* Ni: PBE average volume per atom 10.9 A^3/atom [lab value: volume = 10.94 Å³/atom (diffraction)]
* Sr2MoMnO6 in P4/mmm: PBEsol+U magnetic moment per atom 0.47 Bohr magnetons per atom
* potassium tin sulfide (K4SnS4) in P-43m, No. 215: LDA (remark: doubtful) harmonic mean of the directional hole effective masses 5.774 m_0
* MoWS2Se2 in Cm, No. 8: PBE+D3(BJ) softest optical mode frequency at q = 0 (negative if unstable) 115.2 1/cm, mean high-frequency relative permittivity 13.15, directionally averaged long-wavelength refractive index 3.626
* FeB-type TiSi, +1.6% uniaxial strain along [010]: PET-OMat-S (machine-learned potential) ΔE vs. the undeformed cell 2.271 meV atom⁻¹, uniaxial stress (tension positive) 3.104 GPa
* Bi2Sb2SeTe5 in Cm, No. 8: PBE+D3(BJ) (remark: doubtful: the gap is so narrow that the bands may be crossed or inverted) computed band gap 0.13 eV
* silver chromium selenide (AgCrSe2) in R3m, No. 160: PBE a 3.753 Å, cell parameter along the c axis 21.08 Å, volumetric mass density 6.158 g/cm3, mean nearest-neighbour (NN) spacing 2.547 Å, shortest center-to-vertex distance in the Cr coordination polyhedron 2.529 Å, first-shell Cr bond distance (max.) 2.583 Å [lab value: a = 3.69, c = 21.024 Å (4 K, diffraction)]
* Mg2TiGeO6 in R3: PBE softest optical mode frequency at q = 0 (negative if unstable) 188.2 1/cm
* ZrTiO4 in Cm, +0.8% uniaxial strain along [010]: LDA average volume per atom 13.1 A^3/atom
* ordered VSe0.5S0.5 in C2/m, No. 12, -1.5% uniaxial strain along [010]: PBEsol a 13.54 Å, b-axis lattice constant 3.163 Å, cell parameter along the c axis 5.715 Å, volumetric mass density 6.352 g/cm3, mean nearest-neighbour (NN) spacing 2.357 Å, shortest center-to-vertex distance in the V coordination polyhedron 2.283 Å
* Sc2O2Se in I4/mmm, No. 139, at 10 GPa: PBE electron effective mass m* 3.50 m_0
* lead zirconium hafnium oxide (Pb2ZrHfO6) in R3m, No. 160: PBEsol volumetric mass density 9.051 g/cm3, mean nearest-neighbour (NN) spacing 2.108 Å, a 5.842 Å, cell parameter along the c axis 14.53 Å, average distance from the Hf site to its 6 nearest neighbors 2.078 Å
* cubic Ag2O in Pn-3m, No. 224: PBEsol a 4.704 Å, volumetric mass density 7.394 g/cm3, mean nearest-neighbour (NN) spacing 2.037 Å [lab value: a = 4.727 Å (cubic, Cu2O type), density = 7.14 g/cm³ (298 K)]
* NbLiTeO6 in R3, No. 146: PET-OMat-S (machine-learned potential) B0 112 GPa
* ordered In0.5Al0.5N in Cm, No. 8: MACE-MPA-0+D3(BJ) (machine-learned potential) average volume per atom 12.8 A^3/atom
* cadmium vanadium oxide (CdVO3) in Cmcm, No. 63: r²SCAN highest spin magnetic moment among all atomic sites 1.021 Bohr magnetons